Computed values

Ca₄PrO(BO₃)₃ (praseodymium calcium oxyborate) in Cm, No. 8
functional: BLYP
formation energy: -3.1 eV per atom

YGa in Cmcm, No. 63
functional: HSE06
formation energy: -0.7 eV per atom
measured: formation enthalpy = -140 kJ/mol (powder, high-temperature direct synthesis calorimetry)

ReSi in P213
functional: r2SCAN+rVV10
formation energy: -0.3 eV per atom
measured: formation enthalpy = -52.7 kJ/mol (cubic, 298 K, uncertainty 20.9 kJ/mol)

KBaB₅O₉ in P2₁/c, No. 14
functional: vdW-DF3-opt2
formation energy: -2.7 eV per atom

BaCuSeF in P4/nmm
functional: revPBE
formation energy: -2.0 eV per atom

LiCrGe2O6 in P21/c
functional: r2SCAN
formation energy: -2.0 eV per atom

6H-perovskite Ba₃ZnSb₂O₉
functional: r2SCAN+D4
formation energy: -2.4 eV per atom

BaTi₅O₁₁ (barium pentatitanate) in P2₁/c, No. 14
functional: HSE06
formation energy: -3.2 eV per atom